How well do first-principles methods describe SmTiGe (I4/mmm)?

### Lattice constant a
| source | value | notes |
|---|---|---|
| PBEsol | 4.015 Å | calculated |
| lab | 4.079 Å | diffraction |

### Volume
| source | value | notes |
|---|---|---|
| r2SCAN | 22.06 Å³/atom | calculated |
| PET-OMat-S (machine-learned potential) | 22.05 Å³/atom | calculated |
| PBEsol | 21.38 Å³/atom | calculated |
| lab | 21.49 Å³/atom | diffraction |

### Lattice constant c
| source | value | notes |
|---|---|---|
| PBEsol | 15.92 Å | calculated |
| lab | 15.502 Å | diffraction |